{"compound": "Ti3Cu2Al", "space_group": "P4/mmm", "method": "r²SCAN", "mean atomic volume [Å³ per atom]": 15}
{"compound": "CsPbBr₃", "space_group": "Cmcm", "system": "-1% [100] uniaxial strain", "method": "r²SCAN", "mean atomic volume [Å³ per atom]": 39, "lab value": "unstrained CsPbBr3 (Pnma): volume 39.83 Å³/atom (diffraction)"}